Computed values

Crystal & Space group & Case & Functional & Result & experiment \\
\hline
TiNbGaC & P6$_{3}$mc, #186 & - & PBEsol & K$_{0}$ 174 GPa & - \\
AgAuTe$_{2}$ & P3m1, #156 & - & SevenNet-l3i5 (machine-learned potential) & ΔH$_{f}$ 0.07 eV atom⁻¹ & - \\
GeSi$_{2}$ & I-4m2, #119 & - & LDA (VWN) & calculated min. direct gap 0.524 eV & - \\
GePb$_{2}$Si$_{2}$C$_{4}$Sn & P1, #1 & +0.5% uniaxial strain along [001] & HSE06 & maximum distance from Sn to its first-shell neighbors 2.263 angstrom; average transverse strain -0.101 % & - \\
CaTiPt$_{2}$Ge & I-4m2, #119 & - & HISS & electronic DOS in a window of about ±0.2 eV centered on the Fermi energy 0.550 states/eV per atom; VRH shear modulus G 22.82 GPa; modulus of elasticity (Hill average) 64.66 GPa; C$_{11}$ 132.1 GPa; C$_{12}$ 122.0 GPa; C$_{13}$ 120.7 GPa & - \\
α-PbO2-type TiO$_{2}$ & - & +2.4% uniaxial strain along [010] & SevenNet-0 (machine-learned potential) & average volume per atom 10.6 Å^3/atom & unstrained TiO2 (P42/mnm): volume = 10.41 Å³/atom (diffraction) \\
CaTl$_{2}$I$_{4}$ & C2/m, #12 & at 1 GPa & HSE06 & calculated min. direct gap 3.766 eV & - \\
CaCdGe & P4/nmm & - & optPBE-vdW & softest optical mode frequency at q = 0 (negative if unstable) 76.47 cm^-1 & - \\